First-principles data

HSE06+D3(BJ) run on C2H10N2O5 (P21212), at 8 GPa (remark: without LO-TO splitting) finished: highest-frequency Γ mode without LO–TO splitting = 3380 1/cm
SevenNet-0 (machine-learned potential) run on Mg5S3Se2 (Cm) (remark: without LO-TO splitting) finished: highest-frequency Γ mode without LO–TO splitting = 323 1/cm
DFT-r2SCAN run on ScAgZnAl (F-43m, cubic), in the ScCuZnAl lattice finished: DOS within ~0.2 eV of E_F = 0.264 states/eV per atom, average v_F = 8.730 10⁵ m/s, G_H = 55.44 GPa, Hill-averaged Young's modulus = 148.5 GPa, elastic constant C11 = 189.1 GPa, elastic constant C12 = 137.1 GPa
DFT-HSE06 run on Ag2Zn3Ga3 (R32, rhombohedral) finished: bulk modulus B_0 = 78 GPa
PET-MAD-S 1.6 (machine-learned potential) run on Sr2PdLi (P4/mmm, tetragonal) finished: cell volume per atom = 30.3 A^3/atom
MVS run on TiMoSe4 (P2/m, monoclinic) finished: DOS within ~0.2 eV of E_F = 0.584 states/eV per atom
PET-OMAD-S+D3(BJ) (machine-learned potential) run on Bi2S2Se (R-3m, rhombohedral) finished: elastic constant C44 = 33.77 GPa, Poisson's ratio (Voigt–Reuss–Hill average) = 0.283
TASK run on InTlF6 (R-3) finished: electron effective mass = 0.66 m₀
PET-OMAD-S+D3(BJ) (machine-learned potential) run on Cu2SnS2Se (Cmc21) finished: ΔE_f = -0.35 eV atom⁻¹
PET-MAD-S 1.6 (machine-learned potential) run on ZrAgAl (Imma) (remark: without LO-TO splitting) finished: highest-frequency Γ mode without LO–TO splitting = 380 1/cm
DFT-r2SCAN run on AgGa4AlSe8 (P-42m, tetragonal) finished: elastic constant C13 = 25.44 GPa, elastic constant C33 = 51.48 GPa, elastic constant C44 = 19.25 GPa, Poisson's ratio (Voigt–Reuss–Hill average) = 0.282, aggregate compressional wave velocity V_P = 3.670 km s⁻¹, v_t (polycrystal) = 2.023 km s⁻¹
PET-OMat-S (machine-learned potential) run on In3Ag2Co2Sb3 (P3m1, trigonal) finished: bulk modulus B_0 = 65 GPa
DFT-r2SCAN run on ordered Mg0.5Cd0.5GeAs2 (P1, triclinic) finished: ΔE_f = -0.26 eV atom⁻¹
r2SCAN+D3(BJ) run on CH5NO2 (Pc, monoclinic), at 1 GPa finished: calculated bandgap = 4.92 eV
PET-MAD-S 1.6+D3(BJ) (machine-learned potential) run on Li5HF4 (R-3m, rhombohedral) finished: lowest Γ-point phonon frequency excluding acoustic modes (imaginary reported as negative) = 116.1 1/cm
DFT-HSE06 run on MgTiSi2O7 (C2) finished: calculated direct gap E_g,dir = 5.040 eV, median optical transition energy E_med = 11.46 eV
DFT-PBEsol run on ordered AgZnAl0.5Ga0.5Se3 (P1, triclinic) (remark: doubtful: the gap is so narrow that the bands may be inverted) finished: hole effective mass (harmonic mean over directions) = 0.819 m₀
DFT-HSE06 run on AlB2N2P (P3m1, trigonal) finished: calculated direct gap E_g,dir = 2.293 eV
DFT-PBEsol run on IrNi6Cu5 (Immm, orthorhombic) finished: density = 10.77 g/cm^3, nearest-neighbor distance averaged over all atoms = 2.476 angstrom, a = 3.533 angstrom, b-axis lattice constant = 7.075 angstrom, unit-cell parameter c = 10.63 angstrom, ⟨d_NN⟩ (Ir site, 12-fold coordination) = 2.513 angstrom
DFT-PBEsol run on LaYSn2Sb2O12 (P31m), +2.25% biaxial strain in the (0001) plane (remark: doubtful) finished: hole effective mass (harmonic mean over directions) = 3.703 m₀
MEAM (force field) run on FePt (Pm-3m) (remark: not the ground state) finished: cell volume per atom = 13.0 A^3/atom; vs measured: FePt (P4/mmm): volume = 13.70 Å³/atom (diffraction)
PBEsol+D3(BJ) run on CClN (Pmmn), at 1.5 GPa finished: lowest Γ-point phonon frequency excluding acoustic modes (imaginary reported as negative) = 88.62 1/cm
DFT-HSE06 run on ordered Mg0.5Hg0.5GeP2 (I-4, tetragonal), under uniaxial strain of +2.4% in the [001] direction, other dimensions fixed finished: calculated bandgap = 1.77 eV
DFT-r2SCAN run on CuAl6 (I4/mmm, tetragonal), -2.25% (001) biaxial strain finished: DOS within ~0.2 eV of E_F = 0.338 states/eV per atom, strain energy = 7.070 meV/atom, half-trace of the in-plane stress tensor (compression negative) = -3.667 GPa
AM05+SOC run on TiNiSi-type MnCoSi, +1% (001) biaxial strain finished: DOS within ~0.4 eV of E_F = 0.724 states/eV per atom, maximum spin magnetic moment on a single atom = 2.772 Bohr magnetons, magnitude of the largest atomic orbital magnetic moment = 0.030 Bohr magnetons; vs measured: unstrained MnCoSi (Pnma): ordered moment = 2.6 μB (for Mn, at 4.2 K, by neutron diffraction)
WC run on Ru4NiCu3Al8 (Amm2, orthorhombic) finished: DOS within ~0.4 eV of E_F = 0.351 states/eV per atom
DFT-PBEsol run on BeCdGe2P4 (I-4) finished: hole effective mass (harmonic mean over directions) = 0.221 m₀
DFT-PBEsol run on CsLuO2 (R-3m, rhombohedral) (remark: without LO-TO splitting) finished: highest-frequency Γ mode without LO–TO splitting = 475 1/cm
DFT-r2SCAN run on Cu2CdIn2Se5 (Cm, monoclinic) finished: calculated bandgap = 0.00 eV
DFT-HSE06 run on LaLiCdAs2 (P3m1, trigonal), -0.75% (0001) biaxial strain finished: a = 4.372 angstrom, unit-cell parameter c = 7.169 angstrom, density = 5.712 g/cm^3, nearest-neighbor distance averaged over all atoms = 2.752 angstrom, shortest center-to-vertex distance in the Li coordination polyhedron = 2.673 angstrom, distance from lithium to the furthest atom in its first coordination sphere = 3.091 angstrom
DFT-r2SCAN run on Ge3ZrO8 (P-42m, tetragonal) finished: cell volume per atom = 10.2 A^3/atom
DFT-PBEsol run on cubic Heusler Mn3Ga, at 6 GPa finished: calculated bandgap = 0.00 eV; vs measured: Mn3Ga (tetragonal DO22, I4/mmm) at ambient pressure: band gap = 0 eV (a metal, no gap)